r²SCAN run on Ag2B2SeTe3 (C2) finished: calculated density = 6.342 g/cc, ⟨d_NN⟩ = 2.320 Å, a = 11.39 Å, b-axis length = 6.152 Å, lattice constant c = 5.955 Å, conventional unit cell angle β = 118.7 degrees
r²SCAN run on Mg4Pt3AuAl2 (C2) finished: average nearest-neighbor distance around Al (CN = 4) = 2.486 Å
r²SCAN+D4 run on K2InCl5 (C2) (remark: without LO-TO splitting) finished: highest Γ-point phonon frequency = 298 cm⁻¹
HSE06+D3 run on monoclinic AuAsS₂ (Pm, No. 6) finished: computed E_g = 1.2 eV
r²SCAN run on tetragonal BaCuSn₃ (I4mm, No. 107) finished: a = 4.945 Å, lattice constant c = 11.01 Å, calculated density = 6.870 g/cc, ⟨d_NN⟩ = 2.862 Å
r²SCAN run on tetragonal ZrTiSi (I4/mmm, No. 139), (001) in-plane biaxial strain of +1.2% finished: lowest optical-branch frequency at the BZ center (negative for an imaginary mode) = 138.8 cm⁻¹
PET-OMat-S (machine-learned potential) run on KRhSe2 (P-3m1) finished: arithmetic mean of the Voigt and Reuss shear moduli = 28.59 GPa, Hill Young's modulus E_H = 72.43 GPa, elastic tensor component C11 = 104.0 GPa, elastic tensor component C12 = 32.69 GPa, elastic tensor component C13 = 30.61 GPa, elastic tensor component C33 = 75.24 GPa
EAM (force field) run on cubic AgPtCu₄ (F4̄3m, No. 216) finished: arithmetic mean of the Voigt and Reuss shear moduli = 60.43 GPa, Hill Young's modulus E_H = 159.7 GPa, elastic tensor component C11 = 212.9 GPa, elastic tensor component C12 = 117.5 GPa, elastic tensor component C44 = 70.80 GPa, Poisson's ratio from the Hill-averaged bulk and shear moduli = 0.322
HSE run on B2 NiAl (Pm-3m) (remark: without LO-TO splitting) finished: highest Γ-point phonon frequency = 292 cm⁻¹
MEAM (force field) run on L12 PtNi₃, (110) in-plane biaxial strain of -2% finished: lowest optical-branch frequency at the BZ center (negative for an imaginary mode) = 159.8 cm⁻¹
PBEsol+D3(BJ) run on tetragonal In₃GaAl₂As₆ (P4̄m2, No. 115) finished: computed direct band gap = 0.335 eV
GGA-PBEsol run on trigonal BaCaAu₂Bi₂ (P3̄m1, No. 164), lattice parameters set to BaCaAu₂Sb₂ values finished: lowest optical-branch frequency at the BZ center (negative for an imaginary mode) = 28.60 cm⁻¹
PBEsol+DMFT run on tetragonal CuCoP (P4/nmm, No. 129) finished: maximum long-time d-shell magnetic moment in the paramagnetic phase = 0.175 μ_B, largest instantaneous d-electron local moment = 1.368 μ_B, ratio of the quasiparticle effective mass to the band mass = 1.231
rVV10 run on trigonal TaNb₂S₂Se₄ (P3m1, No. 156) (remark: without LO-TO splitting) finished: highest Γ-point phonon frequency = 354 cm⁻¹
N12 run on rhombohedral HgRhF₆ (R3̄, No. 148) finished: near-Fermi-level density of states (DOS, window half-width ≈ 0.2 eV) = 0.801 states/eV per atom, spin polarisation near the Fermi level = -94.79 %, maximum site-projected spin moment = 0.644 μ_B
SG4 run on MoPt2-type VPt₂, (010) in-plane biaxial strain of -1.5% finished: mean atomic volume = 14 Å³ per atom [experiment: unstrained VPt2 (Immm): volume = 14.39 Å³/atom (diffraction)]
HSE06+D3(BJ) run on trigonal InB₂N₂P (P3m1, No. 156) (remark: doubtful: it relaxed to a cell whose proportions differ from the given one's by over 8%) finished: elastic tensor component C33 = 44.50 GPa, elastic tensor component C44 = 9.88 GPa, Poisson's ratio from the Hill-averaged bulk and shear moduli = 0.255
GGA-PBEsol run on monoclinic ZnInGa₃ (Cm, No. 8) finished: computed E_g = 0.0 eV
r²SCAN run on tetragonal BaRh₂Sn₂ (I4/mmm, No. 139) (remark: without LO-TO splitting) finished: highest Γ-point phonon frequency = 219 cm⁻¹
GGA-PBEsol run on Ti4RuPd (P4/mmm), -3% biaxial strain in the (001) plane, other dimensions held finished: lowest optical-branch frequency at the BZ center (negative for an imaginary mode) = 113.3 cm⁻¹
r²SCAN run on trigonal Sc₃TiBi₂P₂ (P3m1, No. 156) (remark: without LO-TO splitting) finished: highest Γ-point phonon frequency = 343 cm⁻¹
PBEsol on HSE06 bands+SOC run on trigonal HfSnS₄ (P3m1, No. 156), (0001) in-plane biaxial strain of +0.75% finished: isotropic average of the electron mobility at T = 300 K = 27.07 cm²/(V s), electron mobility at 300 K averaged over directions in the strained plane = 39.86 cm²/(V s), electron drift mobility at 300 K, perpendicular to the strain plane = 1.512 cm²/(V s), one-third of the trace of the hole mobility tensor at 300 K = 13.54 cm²/(V s), mean mobility of holes parallel to the strained plane at 300 K = 8.130 cm²/(V s)
r²SCAN+D3(BJ) run on monoclinic HgSbP (Cm, No. 8), +1.6% uniaxial deformation along [010] finished: lowest optical-branch frequency at the BZ center (negative for an imaginary mode) = 26.57 cm⁻¹
r²SCAN run on tetragonal Co₂Al₃RuCu₂ (I4mm, No. 107) finished: magnetic moment per atom = 0.5 μ_B/atom
PBEsol+SOC run on trigonal V₃S₂Se₄ (P3̄m1, No. 164) finished: magnetic moment per atom = 0.2 μ_B/atom
MS-PBEl run on trigonal Ba₃SrNb₂O₉ (P3̄m1, No. 164), (0001) in-plane biaxial strain of +2.4%, no out-of-plane cell relaxation finished: computed direct band gap = 3.177 eV
GGA-PBEsol run on tetragonal AgPt₅ (P4/mmm, No. 123), lattice parameters set to AgAl₅ values finished: phonon-induced electrical resistivity parallel to the basal plane at 300 K = 15.86 μΩ·cm, phonon-limited resistivity along the c axis at 300 K = 27.79 μΩ·cm, total EPC strength λ = 0.518, average distance an electron travels between collisions at 300 K = 5.822 nm
r²SCAN run on LaAgNiZn (R3m), on the lattice of LaRhNiZn finished: ⟨d_NN⟩ = 2.650 Å, mean bond length between the Ag site and its 10 nearest neighbours = 2.833 Å
GGA-PBEsol run on rhombohedral Pb₂LaTaO₆ (R3̄, No. 148) finished: mean atomic volume = 15 Å³ per atom
BEEF-vdW run on cubic AgCuSb (F4̄3m, No. 216), (001) in-plane biaxial strain of -3% (remark: doubtful) finished: strain energy per atom = 7.719 meV/atom
SevenNet-l3i5 (machine-learned potential) run on triclinic Cs₂KRbAgAuP₂ (P1, No. 1) finished: arithmetic mean of the Voigt and Reuss shear moduli = 4.94 GPa, Hill Young's modulus E_H = 13.22 GPa, maximum zone-centre vibrational frequency of the computational cell = 296.7 cm⁻¹, mixing energy relative to Cs₂KRbAu₂P₂ and Cs₂KRbAg₂P₂ in the Pm structure = 3.951 meV/atom, Poisson's ratio from the Hill-averaged bulk and shear moduli = 0.339, isotropic aggregate V_P = 2.096 km s⁻¹
r²SCAN run on Sr2ZrTiO6 (C2/m), +1.6% biaxial strain in the (001) plane finished: computed E_g = 3.0 eV